DFT results

Hf2Ni (I4/mcm) / WC / average DOS within approximately ±0.2 eV of the Fermi level: 0.976 states/eV per atom
CaBGeH (P3m1) / DFT-PBEsol (remark: without LO-TO splitting) / highest optical phonon frequency at Γ: 1944 cm-1
BaSn (Cmcm) / DFT (LDA) / average DOS within approximately ±0.2 eV of the Fermi level: 0.370 states/eV per atom / mean Fermi velocity ⟨vF⟩: 3.993 10⁵ m/s
YNi2B2C (I4/mmm), -2% biaxial strain in the (001) plane / MACE-MPA-0 (machine-learned potential) / strain energy per atom: 8.969 meV/atom / average in-plane normal stress (+ tensile, − compressive): -6.910 GPa
NbWMo2 (Fm-3m) / DFT-PBE / average DOS within approximately ±0.2 eV of the Fermi level: 0.498 states/eV per atom / mean Fermi velocity ⟨vF⟩: 6.909 10⁵ m/s
Nb (Im-3m), at 8 GPa / DFT (r2SCAN) / average volume per atom: 17.3 Å³/atom; vs experiment: Nb (Im-3m) at ambient pressure: volume 17.98 Å³/atom (diffraction)
AlBP2 (P-4m2) / HSE06@PBE / calculated VBM–CBM gap: 1.33 eV
ordered Sc0.5Al0.5N (P4/mmm) / PET-OMAD-S (machine-learned potential) / ΔHf: -1.57 eV atom⁻¹
HfTaVC2 (R3m) / SevenNet-0 (machine-learned potential) / average volume per atom: 12.8 Å³/atom
β-Li3N, +1.5% uniaxial strain along [1-100] / WC / calculated smallest valence-to-conduction band gap at the same k-point: 2.224 eV
antifluorite Na2Se, -2% biaxial strain in the (110) plane / DFT-PBEsol / average volume per atom: 25.3 Å³/atom; vs experiment: unstrained Na2Se (Fm-3m): volume 26.31 Å³/atom (diffraction)
ordered AlAs0.5Sb0.5 (P-4m2), -1% biaxial strain in the (001) plane / HSE03 / calculated VBM–CBM gap: 1.23 eV
ordered Mg0.5Zn0.5Se (R3m) / PET-OMAD-S (machine-learned potential) / G_VRH: 19.08 GPa / VRH Young's modulus: 51.06 GPa / C11: 82.68 GPa / C12: 38.79 GPa / C13: 34.44 GPa / C33: 93.31 GPa
NbVN2 (P-6m2) / SevenNet-l3i5 (machine-learned potential) / average volume per atom: 10.0 Å³/atom
CdPbS2 (P-4m2) / MS2 / average electron effective mass: 0.38 m_0
D022 NbAl3, at 5 GPa / DFT-PBE / average volume per atom: 15.4 Å³/atom